At the RPBE level, Ca1 Cr1 Se4 (No. 141) (remark: doubtful: it includes the strain energy of another functional's geometry) shows an E_f of -0.57 eV atom⁻¹.

According to DFT-PBEsol, Nb2InC MAX phase (P63/mmc) has an E_f of -0.52 eV atom⁻¹.

In experiments on TiB (Pnma), the formation enthalpy is -38.3 kcal/mol (298 K, high-temperature equilibrium). According to PET-OMAD-S (machine-learned potential), TiB (Pnma) has an E_f of -0.89 eV atom⁻¹.

At the DFT-PBE level, IrAgNiAl3 (P4mm) shows an E_f of -0.53 eV atom⁻¹.

Measurements on ZnTe (F-43m) find a formation enthalpy of -119.2 kJ/mol (experimental value from handbooks). According to rSCAN, zinc-blende ZnTe (remark: doubtful: it includes the strain energy of another functional's geometry) has an E_f of -0.56 eV atom⁻¹.

At the DFT-PBE level, As1 C1 Na1 O1 (No. 160) (remark: doubtful: it relaxed to a cell whose proportions differ from the given one's by over 8%) shows an E_f of -0.41 eV atom⁻¹.

According to DFT-PBEsol, C2 Nb1 Ti1 (No. 141) has an E_f of -0.82 eV atom⁻¹.

According to WC, Ag2 Al1 Ti1 (No. 99) has an E_f of -0.17 eV atom⁻¹.

According to PET-OMat-S (machine-learned potential), WGeSi (Fdd2) has an E_f of 0.02 eV atom⁻¹.

At the PET-OMAD-S (machine-learned potential) level, Be1 Cd1 Te3 Zn1 (No. 156) shows an E_f of -0.32 eV atom⁻¹.

At the rSCAN level, Cl1 H3 Na4 (No. 221) (remark: doubtful: it includes the strain energy of another functional's geometry) shows an E_f of -0.66 eV atom⁻¹.

According to AM05, NiAgCu2 (P4/mmm) has an E_f of 0.17 eV atom⁻¹.

At the DFT-PBE level, Al1 B1 N2 (No. 115) shows an E_f of -0.95 eV atom⁻¹.

According to MACE-MPA-0 (machine-learned potential), Ti2InC MAX phase has an E_f of -0.71 eV atom⁻¹.

At the PET-OMAD-S (machine-learned potential) level, Ga1 In1 N2 (No. 156) shows an E_f of -0.24 eV atom⁻¹.

According to DFT-PBE, Ge1 Mg1 N2 (No. 156) (remark: doubtful: it includes the strain energy of another functional's geometry) has an E_f of -0.32 eV atom⁻¹.